monoclinic samarium phosphate (P21/c) by LDA → unit-cell parameter a 6.263 Å, cell length b 6.805 Å, c-axis lattice parameter 7.934 Å, crystallographic angle β 126.15 degrees [expt.: b = 6.89 Å (powder X-ray diffraction, on the paper's own axes)]
Cs2Ag2TiS4 (P42/mcm) by r2SCAN+rVV10 → unit-cell parameter a 6.005 Å, c-axis lattice parameter 13.597 Å [expt.: a = 6.024, c = 13.566 Å (153 K, X-ray diffraction)]
rhombohedral K3B6O10Br (R3m) by vdW-DF-cx → unit-cell parameter a 10.155 Å, c-axis lattice parameter 8.824 Å [expt.: a = 10.125, c = 8.869 Å (296 K, diffraction)]
Heusler Ni2NbGa (Fm-3m) by r2SCAN → unit-cell parameter a 5.934 Å [expt.: a = 5.956 Å (experimental value quoted from Waki et al.)]